Simulation summary

At the optB86b-vdW level, Pb7O4(BO3)Br3 (C2/c) shows a cell parameter a of 16.232 Å, a lattice constant b of 8.985 Å, a c of 21.338 Å and a β of 97.06 deg.
According to DFT-PBE, BiSeI (Pnma) (remark: it relaxed far from the starting structure) has a cell parameter a of 8.825 Å, a lattice constant b of 4.253 Å and a c of 12.113 Å. Experiment gives it a = 8.707, b = 4.22, c = 10.584 Å (on the paper's own axes).
According to rVV10, enargite-type Cu3PS4 has a cell parameter a of 7.327 Å, a lattice constant b of 6.386 Å and a c of 6.129 Å. In experiments on it, a = 7.282, b = 6.339, c = 6.075 Å (diffraction, on the paper's own axes).
According to DFT-HSE06, Bi2ZnB2O7 (Pba2) has a cell parameter a of 10.851 Å and a lattice constant b of 11.055 Å. When it is measured, a = 10.823, b = 11.016, c = 4.884 Å (293 K, diffraction, on the paper's own axes).
According to revTPSS, BaB6 (Pm-3m) has a cell parameter a of 4.248 Å. When it is measured, a = 4.28 Å (CaB6 type, X-ray diffraction).
At the vdW-DF-cx level, L12 FeNi3 shows a cell parameter a of 3.498 Å. Measurements on FeNi3 (Pm-3m) find a = 3.545 Å (diffraction).
At the BLYP level, LaNi12B6 (Cmc2_1) shows a cell parameter a of 9.757 Å, a lattice constant b of 7.538 Å and a c of 11.282 Å. Experimentally, LaNi12B6 (Cmc21) has a = 9.598, b = 7.414, c = 11.075 Å (diffraction, on the paper's own axes).
According to PBE+D3, zircon (ZrSiO4) has a cell parameter a of 6.634 Å and a c of 6.006 Å. In the lab, ZrSiO4 (I41/amd) shows a = 6.607 Å (zircon, X-ray diffraction).
At the DFT-HSE06 level, RbSc(SeO3)2 (P63mc) shows a cell parameter a of 5.608 Å and a c of 12.724 Å. Experimentally, it has a = 5.593, c = 12.233 Å (298 K, diffraction).
At the LAK level, NaInTe2 (I4/mcm) shows a cell parameter a of 8.581 Å and a c of 7.398 Å. Experimentally, it has a = 8.33 Å.
According to DFT-PBEsol, Mn2Mo3O8 (P6_3mc) has a cell parameter a of 5.759 Å and a c of 10.083 Å. Measurements on it find a = 5.799, c = 10.268 Å (diffraction).
At the HSE06+D3 level, CdI2-type FeI2 (remark: D3 may have made this false) shows a cell parameter a of 4.002 Å and a c of 6.548 Å. In the lab, FeI2 (P-3m1) shows a = 4.04, c = 6.75 Å (CdI2 type).
According to RPBE, CsCl-type ScAl has a cell parameter a of 3.410 Å. In experiments on it, a = 3.45 Å (CsCl type, 298 K).
At the optB88-vdW level, In2BP3O12 (P6_3/m) shows a cell parameter a of 8.208 Å and a c of 7.828 Å. When it is measured, a = 8.17, c = 7.737 Å (293 K, diffraction).
At the B3LYP level, CrSb2 (Pnnm) shows a cell parameter a of 6.222 Å, a lattice constant b of 7.095 Å and a c of 3.381 Å. In experiments on it, a = 6.028, b = 6.874, c = 3.272 Å (powder, on the paper's own axes).
At the rev-vdW-DF2 level, CaAl4O7 (C2/c) shows a cell parameter a of 12.877 Å, a lattice constant b of 8.920 Å, a c of 5.471 Å and a β of 106.08 deg. In the lab, it shows a = 12.894, b = 8.89, c = 5.449 Å (powder, X-ray diffraction, on the paper's own axes).
According to HSE06+D3, YAuGe (P6_3mc) has a cell parameter a of 4.387 Å and a c of 7.113 Å. When it is measured, a = 4.406, c = 7.301 Å (single crystal, 295 K, single-crystal X-ray diffraction).
At the DFT-PBE level, CsGeB3O7 (Pna2_1) shows a cell parameter a of 9.703 Å, a lattice constant b of 10.236 Å and a c of 7.084 Å. As measured, it has a = 9.542, b = 9.823, c = 7.009 Å (293 K, diffraction, on the paper's own axes).
According to revPBE+D3, L12 YbIn3 has a cell parameter a of 4.563 Å. Experiment gives YbIn3 (Pm-3m) a = 4.616 Å (ordered Cu3Au type).
At the AM05 level, fluorite CeO2 shows a cell parameter a of 5.404 Å. Experimentally, it has a = 5.41 Å (fluorite, X-ray diffraction).
According to HSE06+D3, CdO (Fm-3m) has a cell parameter a of 4.660 Å. In the lab, it shows a = 4.689 Å (298 K).
At the BEEF-vdW level, CuFeS2 (I-42d) shows a cell parameter a of 5.320 Å and a c of 10.496 Å. When it is measured, a = 5.25 Å (chalcopyrite, 298 K).
According to AM05, Li2B4O7 (I4_1cd) has a cell parameter a of 9.521 Å and a c of 10.796 Å. Experiment gives it a = 9.479, c = 10.29 Å (tetragonal, single crystal).
According to DFT-HSE06, K2CuNbS4 (Fddd) has a cell parameter a of 5.580 Å, a lattice constant b of 13.349 Å and a c of 23.421 Å. As measured, it has a = 5.585, b = 13.132, c = 23.126 Å (diffraction, on the paper's own axes).
According to r2SCAN+D3, δ-TiH2 (Fm-3m) has a cell parameter a of 4.376 Å. Experiment gives it a = 4.458 Å (fcc, X-ray diffraction).
According to HSE06+D3, monoclinic CrCl3 (remark: D3 may have made this false) has a cell parameter a of 5.924 Å, a lattice constant b of 10.259 Å, a c of 6.018 Å and a β of 108.61 deg. When it is measured, a = 5.96, b = 10.319, c = 6.116 Å (monoclinic, powder, 293 K, neutron diffraction, on the paper's own axes).
At the HSEsol level, K2CuIn3Se6 (C2/c) shows a cell parameter a of 11.435 Å, a lattice constant b of 11.441 Å, a c of 21.293 Å and a β of 97.76 deg.
At the optB88-vdW level, type-II clathrate Na3Si17 shows a cell parameter a of 14.803 Å. In the lab, Na3Si17 (Fd-3m) shows a = 14.712 Å (clathrate-II, 300 K, synchrotron powder XRD).
According to PBE+D3, wittichenite BiCu3S3 (remark: it relaxed far from the starting structure) has a cell parameter a of 6.271 Å, a lattice constant b of 7.466 Å and a c of 10.482 Å. In the lab, it shows a = 6.716, b = 7.723, c = 10.395 Å (diffraction, on the paper's own axes).
At the MS2 level, demicheleite-(Br) (BiSBr) shows a cell parameter a of 8.227 Å, a lattice constant b of 4.034 Å and a c of 10.253 Å. When BiSBr (Pnma) is measured, a = 8.155, b = 4.064, c = 9.86 Å (powder X-ray diffraction, on the paper's own axes).
According to DFT-r2SCAN, Sc5Si3 (P6_3/mcm) has a cell parameter a of 7.889 Å and a c of 5.833 Å. In experiments on it, a = 7.861, c = 5.812 Å (Mn5Si3 type).
According to BEEF-vdW, rocksalt KBr has a cell parameter a of 6.766 Å. Measurements on KBr (Fm-3m) find a = 6.598 Å (fcc, 298 K).